{"formula": "monoclinic Al2GaYO6", "sg": "Cm", "case": "in the InGaAl2O6 lattice", "xc": "RPBE", "calculated Eg^dir [eV]": 3.781}
{"formula": "cubic Sc4ZnMgO8", "sg": "F-43m", "case": "uniaxial strain ε = -2.4% along [001]", "xc": "SevenNet-l3i5 (machine-learned potential)", "E_strained − E_unstrained [meV atom⁻¹]": 2.987, "applied uniaxial stress (σ > 0 for tension) [GPa]": -3.181}
{"formula": "VS2", "case": "freestanding sheet", "xc": "PBE", "remark": "without LO-TO splitting", "highest Γ-point phonon frequency [cm⁻¹]": 433}
{"formula": "orthorhombic Zn2MgO3", "sg": "Imm2", "case": "uniaxial strain ε = -1.2% along [001]", "xc": "SevenNet-0 (machine-learned potential)", "E_strained − E_unstrained [meV atom⁻¹]": 0.296, "applied uniaxial stress (σ > 0 for tension) [GPa]": -0.626}
{"formula": "tetragonal NiSiF6", "sg": "P4/mmm", "xc": "LDA", "volume [Å³ per atom]": 13.5}
{"formula": "GaAlN2", "sg": "P3m1", "case": "+0.5% biaxial strain in the (0001) plane", "xc": "SevenNet-l3i5 (machine-learned potential)", "E_strained − E_unstrained [meV atom⁻¹]": 0.712, "mean in-plane stress (negative in compression) [GPa]": 2.029}
{"formula": "CPH6F", "case": "sheet", "xc": "PBE+D2", "remark": "doubtful", "EA [eV]": 2.68}
{"formula": "orthorhombic TiOHCl", "sg": "Pmm2", "xc": "LDA", "DOS within ~0.2 eV of EF [states/eV per atom]": 0.595, "mean magnitude of the group velocity on the Fermi surface [10⁵ m/s]": 1.795, "spin polarisation in the vicinity of the Fermi level [%]": -20.35, "largest local magnetic moment (spin contribution) [μB]": 0.179}
{"formula": "rhombohedral Sn2CdCaLi4", "sg": "R-3m", "xc": "revPBE", "DOS within ~0.2 eV of EF [states/eV per atom]": 0.270}
{"formula": "trigonal MoW3Se6Te2", "sg": "P3m1", "xc": "MACE-MPA-0 (machine-learned potential)", "remark": "doubtful: it includes the strain energy of another functional's geometry", "ΔEf [eV per atom]": -0.43}
{"formula": "HfZr3N4", "sg": "R-3m", "xc": "PBEsol", "volume [Å³ per atom]": 11.7}
{"formula": "monoclinic Cd7MgSe3Te5", "sg": "Cm", "case": "uniaxial strain ε = -0.5% along [010]", "xc": "PBE", "longest Mg–X distance (X = first-shell neighbor) [angstrom]": 2.857, "average Poisson strain [%]": 0.166}
{"formula": "Z phase (CrNbN)", "case": "biaxial ε∥ = -1%, (001) plane", "xc": "r²SCAN", "volume [Å³ per atom]": 10.9, "experiment": "unstrained CrNbN (P4/nmm): volume = 11.36 Å³/atom (diffraction)"}
{"formula": "orthorhombic InCo2Dy6", "sg": "Immm", "xc": "PBE", "cell parameter a [angstrom]": 9.331, "lattice parameter b [angstrom]": 9.670, "lattice parameter c [angstrom]": 9.963}
{"formula": "B1 NaH", "case": "biaxial ε∥ = +1%, (001) plane", "xc": "PET-OMat-S (machine-learned potential)", "E_strained − E_unstrained [meV atom⁻¹]": 0.466, "mean in-plane stress (negative in compression) [GPa]": 0.511}
{"formula": "orthorhombic NiZrSi2", "sg": "Pmn21", "case": "biaxial ε∥ = -1.5%, (010) plane", "xc": "PBE", "DOS within ~0.2 eV of EF [states/eV per atom]": 0.290, "E_strained − E_unstrained [meV atom⁻¹]": 4.883, "mean in-plane stress (negative in compression) [GPa]": -3.721}
{"formula": "rhombohedral AlGaAsSb", "sg": "R3m", "case": "biaxial ε∥ = +0.8%, (0001) plane", "xc": "PET-OMat-S (machine-learned potential)", "E_strained − E_unstrained [meV atom⁻¹]": 1.140, "mean in-plane stress (negative in compression) [GPa]": 0.845}
{"formula": "tetragonal Sn2AuCu2Ag", "sg": "I4mm", "case": "at 3 GPa", "xc": "PBE", "volume [Å³ per atom]": 18.5}
{"formula": "rhombohedral PtMgO2", "sg": "R-3m", "xc": "PBEsol", "DOS within ~0.2 eV of EF [states/eV per atom]": 1.230, "mean magnitude of the group velocity on the Fermi surface [10⁵ m/s]": 1.713}
{"formula": "GaB3P4", "sg": "P-43m", "xc": "PET-OMat-S (machine-learned potential)", "Vickers hardness HV from an empirical formula [GPa]": 14.71, "aggregate compressional wave velocity VP [km s⁻¹]": 8.724, "isotropic aggregate VS [km s⁻¹]": 5.362, "Debye characteristic temperature from elastic data [K]": 733.6}
{"formula": "La2ScAlO6", "sg": "Fm-3m", "xc": "B3LYP", "calculated electronic band gap [eV]": 5.06}
{"formula": "hexagonal CoSc5Sb3", "sg": "P63/mcm", "xc": "LDA", "magnetization M [μB/atom]": 0.00}
{"formula": "monoclinic Cd6S5Se", "sg": "Cm", "xc": "MACE-MPA-0 (machine-learned potential)", "Hill-averaged shear modulus GH [GPa]": 14.62, "E_VRH [GPa]": 39.88}
{"formula": "InGa2B2As5", "sg": "I-4m2", "xc": "LAK", "ΔEf [eV per atom]": -0.06}
{"formula": "hexagonal AlGa2N3", "sg": "P63mc", "xc": "PET-OMAD-S (machine-learned potential)", "volume [Å³ per atom]": 11.1}
{"formula": "tetragonal OsZnSr2O6", "sg": "P4/mmm", "xc": "PET-OMat-S (machine-learned potential)", "remark": "without LO-TO splitting", "highest Γ-point phonon frequency [cm⁻¹]": 686}
{"formula": "hexagonal WTiHfC", "sg": "P-6m2", "xc": "PBE", "DOS within ~0.2 eV of EF [states/eV per atom]": 0.966}
{"formula": "rhombohedral Al3In4P3As4", "sg": "R3m", "xc": "PET-OMat-S (machine-learned potential)", "Hill-averaged shear modulus GH [GPa]": 32.74, "E_VRH [GPa]": 83.17, "elastic stiffness constant C11 [GPa]": 108.8, "elastic stiffness constant C12 [GPa]": 37.80, "elastic stiffness constant C13 [GPa]": 32.18, "elastic stiffness constant C33 [GPa]": 120.8}
{"formula": "cubic GaAg", "sg": "Pm-3m", "xc": "r²SCAN", "density [g/cm³]": 8.472, "mean nearest-neighbour distance [angstrom]": 2.828, "cell parameter a [angstrom]": 3.265, "average distance from the Ga site to its 8 nearest neighbors [angstrom]": 2.828, "experiment": "a = 3.171 Å (diffraction)"}
{"formula": "rhombohedral Nb2CN", "sg": "R-3m", "xc": "PBEsol", "DOS within ~0.4 eV of EF [states/eV per atom]": 0.326, "relative energy E_rel (reference: Imma ordering) [meV atom⁻¹]": -13.07}
{"formula": "orthorhombic Ge4Se3S", "sg": "Cmc21", "xc": "LDA", "CBM effective mass [m_0]": 0.17}
{"formula": "rhombohedral GeAs2S2Te2", "sg": "R3m", "xc": "rVV10", "density [g/cm³]": 5.178, "mean nearest-neighbour distance [angstrom]": 2.730, "cell parameter a [angstrom]": 3.980, "lattice parameter c [angstrom]": 38.00, "average distance from the As site to its 6 nearest neighbors [angstrom]": 2.899}